Computed values

1. TiIrCo2 (No. 123): LDA enthalpy of formation -0.51 eV atom⁻¹
2. HfZr2Pd (No. 123): HISS atomic volume 20.7 Å3/atom
3. SnHgZn3S3Te2 (No. 8): HSE06 calculated band gap Eg 1.65 eV
4. Sb2O5 (No. 43), +2% biaxial strain in the (001) plane, other dimensions held: HSE06 calculated minimum direct energy gap 2.461 eV
5. SrCaMgTe3 (No. 15): HSE06 atomic volume 32.0 Å3/atom
6. sinoite (Si2N2O), -1.5% uniaxial strain along [001], other dimensions held: HSE06+BSE binding energy of the first direct exciton 0.520 eV, index of refraction n at a wavelength of 589 nm accounting for electron-hole attraction 1.870 [expt.: unstrained Si2N2O (sinoite, Cmc21): refractive index = 1.85 (at 589 nm, greatest principal value)]
7. CrF6 (R-3), at 4 GPa: r2SCAN+rVV10 (remark: doubtful) c lattice constant 12.46 Å, volume change -12.53 %
8. TiFeNiAl (No. 216): PET-OMat-S (machine-learned potential) atomic volume 12.5 Å3/atom
9. MgLa2 (No. 123): AM05 mean density of states in a window of roughly ±0.2 eV centred on EF 1.220 states/eV per atom
10. LaIrBiO6 (No. 149): r2SCAN+rVV10 enthalpy of formation -1.79 eV atom⁻¹
11. ordered CdGe0.5Si0.5P2 (No. 82), at 3 GPa: PET-OMat-S (machine-learned potential) frequency of the lowest Γ-point optical mode (negative values denote imaginary frequencies) 61.34 1/cm
12. ordered Sc0.25In0.75N (No. 215): HISS atomic volume 14.9 Å3/atom
13. CsZnInCl6 (No. 149): PET-OMAD-S (machine-learned potential) elastic stiffness coefficient c44 6.65 GPa, Poisson's ratio (Voigt–Reuss–Hill average) 0.325, polycrystalline longitudinal sound velocity 2.998 km s⁻¹, transverse wave speed cT in a polycrystalline solid 1.526 km s⁻¹, θD from the mean sound velocity 162.2 K
14. MgPtPdSn (No. 216): r²SCAN calculated band gap Eg 0.00 eV
15. TiAl (Pnma): r²SCAN bulk modulus B0 123 GPa [expt.: TiAl (γ, P4/mmm): bulk modulus = 111 GPa]
16. 4H-ZnS, -0.8% uniaxial strain along [0001]: WC atomic volume 19.0 Å3/atom [expt.: unstrained ZnS (4-layer polytype, P63mc): volume = 19.81 Å³/atom (diffraction)]
17. KZrSbO5 (No. 15): PBEsol εs 18.6
18. ZnSnBr6 (R-3): LDA harmonic mean of the directional hole effective masses 0.446 m_e, shear modulus (VRH average) 17.93 GPa, Young's modulus E in the Hill approximation 46.04 GPa, elastic stiffness coefficient c11 53.72 GPa, elastic stiffness coefficient c12 20.36 GPa
19. K5AuAs2 (No. 166), on the lattice of K5AuP2: HSE06 nearest-neighbor distance averaged over all atoms 3.037 Å, average distance from the As site to the atoms in its nearest-neighbour shell 2.472 Å
20. Co3Ga (No. 225): MACE-MPA-0 (machine-learned potential) frequency of the lowest Γ-point optical mode (negative values denote imaginary frequencies) 145.8 1/cm
21. Sr2CdBiSb (No. 36): PET-OMat-S (machine-learned potential) (remark: without LO-TO splitting) highest phonon wavenumber at q = 0 (without LO–TO splitting) 143 1/cm
22. A15 Mo3Sn, -2% biaxial strain in the (001) plane: CHGNet 0.3.0 (machine-learned potential) (remark: without LO-TO splitting) highest phonon wavenumber at q = 0 (without LO–TO splitting) 185 1/cm
23. Ta4Pd (I4/mmm): PET-MAD-S 1.6 (machine-learned potential) (remark: without LO-TO splitting) highest phonon wavenumber at q = 0 (without LO–TO splitting) 172 1/cm
24. MgBiSbF12 (No. 1), +3% biaxial strain in the (001) plane: rVV10 calculated minimum direct energy gap 2.418 eV